Simulation summary

- hcp titanium(0001), slab thickness = 11.5 Å: PW91 (remark: doubtful: it includes the strain energy of another functional's geometry) surface energy per unit area 2.1 J m⁻² [expt.: Ti (P63/mmc): mean surface energy = 1.7 J/m²]
- CdZnSe2 (Cm), (010) surface, 4.1 Å film: LDA calculated bandgap energy 2.6 eV [expt.: bulk CdZnSe2 (alloy, F-43m): band gap = 2.1 eV (experimental value quoted from Adachi's 2009 compilation)]
- Ca2CuO2Br2 (I4/mmm), free-standing 2D crystal, 3-layer: RPBE DOS near EF (about ±0.2 eV) 0.124 states/eV per atom
- Na3As-type sodium antimonide(0001), slab thickness = 9.5 Å: r²SCAN surface energy per unit area 0.3 J m⁻²
- PtAu (P4/mmm): AM05 (remark: doubtful: it includes the strain energy of another functional's geometry) enthalpy of mixing ΔH_mix with respect to pure Fm-3m platinum and Fm-3m gold 79.57 meV/atom
- HfTaSe3Te (Pm), neutral vacant Se site (Va_Se) (site 5 of 6), 24-atom supercell, elemental reference states: r²SCAN (remark: doubtful: it includes the strain energy of another functional's geometry) ΔEf 2.9 eV
- Hg2As3I (C2/c): HSE06 calculated bandgap energy 1.3 eV
- millerite (nickel(II) sulfide) (R3m): PBE average volume per atom 14 A^3/atom [expt.: volume = 14.02 Å³/atom (diffraction)]
- ordered Sn0.25Si0.75C (P3m1), with +1.5% equibiaxial strain parallel to (0001) in the ordered crystal's frame: PBE lattice parameter along the a axis 3.265 Å, unit-cell edge length c 10.59 Å
- Sb4Se3Te3 (P1): PBE lattice parameter along the a axis 4.202 Å, b-axis length 7.274 Å, unit-cell edge length c 10.83 Å
- VOCl (vanadium(III) oxychloride) (Pmmn), free-standing 2D crystal, 1 monolayer: PBE+D3(BJ) cleavage energy Ecl 0.3 J m⁻²
- alpha-tin(110) (Fd-3m), H-terminated 7.0 Å slab: r2SCAN+rVV10 IP 4.8 eV
- ordered Cd0.5Zn0.5O (P3m1), neutral vacant Zn site (Va_Zn) (site 3 of 3), 36-atom supercell, elemental reference states: LDA (remark: doubtful: it includes the strain energy of another functional's geometry) ΔEf 6.1 eV
- ordered WS0.8Se0.4Te0.8 (Cm): PET-OMat-S+D3(BJ) (machine-learned potential) ΔHf -0.5 eV atom⁻¹
- ordered MoTe0.75S1.25 (Cm), Sc incorporated on the Mo sublattice (Sc_Mo) (next to 4 S and 2 Te), 12.5% Sc doping: r2SCAN+D3(BJ) (remark: doubtful: the moment doesn't fit the electron count, so bands are partly filled on this k-mesh) total magnetic moment per cell 0.540 μ_B, maximum site-projected spin moment 0.153 μ_B
- CuPt-ordered Ga2AsSb (R3m), (11-20) surface, 8.5 Å film: r²SCAN calculated bandgap energy 1.0 eV [expt.: bulk GaAs0.5Sb0.5 (alloy, F-43m): band gap = 0.81 eV]